DFT results

| Crystal | Space group | Case | Method | Remark | Result | lab value |
|---|---|---|---|---|---|---|
| NaLiSi4N6 | No. 8 | - | optB88-vdW | - | electron band mass 0.44 mₑ | - |
| C40 NbSi2 (0001) | No. 180 | film 10.9 angstroms in thickness | r2SCAN+rVV10 | - | computed VBM–CBM gap 0.00 eV | bulk NbSi2 (P6222): band gap = 0 eV (a metal, no gap) |
| Ge3N4 | No. 220 | O_N, 1 out of 16 | PBE | - | energy of substitution -0.72 eV | - |
| rock-salt NbC (0 0 1) | - | film 6.7 angstroms in thickness | r2SCAN | - | surface energy γ 1.55 J/m^2 | NbC (Fm-3m): mean surface energy = 2.35 J/m² |
| VIr3 | No. 139 | - | PBEsol | - | formation energy per atom -0.41 eV per atom | - |
| NiIn4 (1 1 0) | No. 68 | film 8.2 angstroms in thickness | PBE | doubtful: it includes the strain energy of another functional's geometry | surface energy γ 0.69 J/m^2 | - |
| PbSrTi2O6 | No. 99 | Na_Sr, 1 out of 4 | PBE | doubtful | total spin moment ms of the cell 0.483 μB; largest on-site spin moment 0.058 μB | - |
| PdSeS | P21/c | - | PET-MAD-S 1.6 (machine-learned potential) | doubtful: it relaxed to a cell whose proportions differ from the given one's by over 8%; without LO-TO splitting | highest phonon wavenumber at q = 0 (without LO–TO splitting) 450 cm^-1 | - |
| SnGeN2 (0 1 0) | No. 46 | film 11.5 angstroms in thickness | LDA | - | computed VBM–CBM gap 0.64 eV | - |
| CoFe (11-20) | No. 166 | film 7.6 angstroms in thickness | PBE | - | electronic density of states near the Fermi level (within about 0.2 eV) 1.228 states/eV per atom; spin polarisation in the vicinity of the Fermi level -64.31 %; largest on-site spin moment 2.925 μB | - |
| MgZn3O4 | R3m | neutral Zn vacancy (site 3 of 3), 32-atom cell | optB88-vdW | - | computed largest energy gap near the Fermi level 1.319 eV; computed E_gap (HOMO-LUMO) 0.000 eV | Mg0.25Zn0.75O (alloy, wurtzite, P63mc): band gap = 3.8 eV (film, 300 K, optical absorption) |
| PtAu (1 1 0) | No. 123 | film 6.0 angstroms in thickness | PBEsol | doubtful: it includes the strain energy of another functional's geometry | surface energy γ 1.75 J/m^2 | - |
| W3ZrGeSi4 | No. 8 | - | MACE-MPA-0 (machine-learned potential) | - | formation energy per atom -0.12 eV per atom | - |
| Cu3Zn2 | No. 71 | - | PET-OMat-S (machine-learned potential) | - | bulk modulus B 118 GPa | - |
| Nb3VN4 | P-6m2 | (11-20) surface, 4.4 Å film | r2SCAN | doubtful: it includes the strain energy of another functional's geometry | surface energy γ 2.66 J/m^2 | - |
| 6H-CdI2 | No. 164 | 2D slab, 2 layers thick | HSE06 | - | ionisation energy 6.93 eV | - |